Compound; Symmetry; System; Theory; Remark; Result; lab value
YPtGa3 (1 0 0); I-4m2; 8.1 Å film; r²SCAN; doubtful: it includes the strain energy of another functional's geometry; surface energy γ 1.26 J/m2; -
potassium tetrafluoroaluminate; I-4m2; -; SevenNet-l3i5+D3(BJ) (machine-learned potential); -; average volume per atom 15.6 Å^3/atom; KAlF4 (P4/mbm): volume 13.05 Å³/atom (diffraction)
LaGe2TaO8; I-4m2; -; GGA-PBEsol; -; B_0 181 GPa; -
PdPtTe2Se2; P3m1; neutral vacancy on the Pt sublattice (V_Pt), 24-atom cell, from the pure elements; GGA-PBEsol; -; formation energy 1.82 eV; -
LaIn3 (1 1 1); Pm-3m; 5.4 Å film; GGA-PBEsol; -; E_vac − E_F 3.46 eV; -
Ga2AlAsSb2 (1 0 0); I-4m2; 8.0 Å film; GGA-PBEsol; -; DOS within ~0.2 eV of E_F 0.496 states/eV per atom; -
MgO; Fm-3m; neutral H interstitial, 32-atom cell, O-rich; GGA-PBEsol; -; formation energy 3.68 eV; -
α-cobalt (10-10); P63/mmc; 6.4 Å film; RPBE; doubtful: it includes the strain energy of another functional's geometry; surface energy γ 2.75 J/m2; Co (β (HCP), P63/mmc): mean surface energy 2.1 J/m²
Li3InGa (11-20); R3m; 4.6 Å film; RPBE; -; E_vac − E_F 3.12 eV; -
ScInN2 (1 1 0); P4/mmm; 6.8 Å film; GGA-PBEsol; -; surface energy γ 1.06 J/m2; -
LiAgCl2; R3m; Te atom occupying a Cl lattice site (Te_Cl) (next to 1 Ag and 3 Li), 1 in 14; GGA-PBEsol; -; "unit cell dimension a 4.032 angstrom; ⟨d_NN⟩ (dopant site, 4-fold coordination) 2.739 angstrom; relative change in volume per atom 2.077 %"; -
MgZn2Al2Si3N8; Pm; -; GGA-PBEsol; -; "calculated density 4.032 g/cc; ⟨d_NN⟩ 1.809 angstrom; unit cell dimension a 5.480 angstrom; lattice parameter b 3.052 angstrom; unit cell dimension c 9.991 angstrom; conventional unit cell angle β 92.68 degrees"; -
FeF2; P42/mnm; (001) surface, 5.6 Å film; GGA-PBEsol; not the ground state; "⟨d_NN⟩ 1.922 angstrom; distance between the top and bottom atomic planes of the slab 4.075 angstrom; closest atom–atom distance 1.914 angstrom"; -
α-cristobalite silica (0 0 1); -; 7.0 Å film; DFT-LDA; -; CBM depth below vacuum 4.09 eV; SiO2 (amorphous): electron affinity 0.9 eV (298 K)
Ta2W2Ge3Si5; Pm; neutral vacancy on the Ta sublattice (V_Ta) (next to 3 Ge and 7 Si), 24-atom cell, from the pure elements; AM05; doubtful: it includes the strain energy of another functional's geometry; formation energy 3.71 eV; -
IrCo; C2/m; -; GGA-PBEsol; -; wavenumber of the lowest-lying optical phonon at the Brillouin zone centre (negative if imaginary) 117.8 cm⁻¹; -
zinc blende boron arsenide; -; -; DFT-LDA; -; m_h* (harmonic average over directions) 0.239 m0; -
HfZr2N3 (10-10); P-3m1; 5.6 Å film; MACE-MPA-0 (machine-learned potential); -; surface energy γ 2.32 J/m2; -
SnHf2GeO8; P2; -; r²SCAN; -; "calculated density 8.312 g/cc; ⟨d_NN⟩ 1.951 angstrom; unit cell dimension a 4.773 angstrom; lattice parameter b 5.562 angstrom; unit cell dimension c 5.091 angstrom; conventional unit cell angle β 91.53 degrees"; -
β-GaAlO3 (1 0 0); C2/m; 5.9 Å film; GGA-PBE; -; "⟨d_NN⟩ 1.856 angstrom; distance between the top and bottom atomic planes of the slab 4.068 angstrom; closest atom–atom distance 1.835 angstrom"; -
SnPtSSe3; Pm; 2D form, 1 layer; r²SCAN+rVV10; doubtful; CBM depth below vacuum 4.68 eV; -
HfSnO4; P21/m; (001) surface, 13.6 Å film; DFT-LDA; -; theoretical lowest direct band-gap energy E_dir 2.117 eV; -
WMo2Si6 (0 0 1); C222; 19.7 Å film; GGA-PBEsol; -; "⟨d_NN⟩ 2.517 angstrom; distance between the top and bottom atomic planes of the slab 17.61 angstrom; closest atom–atom distance 2.427 angstrom"; -
HfTa2C3 (0 0 1); Immm; 14.4 Å film; GGA-PBE; -; "⟨d_NN⟩ 2.223 angstrom; distance between the top and bottom atomic planes of the slab 12.90 angstrom; closest atom–atom distance 2.119 angstrom"; -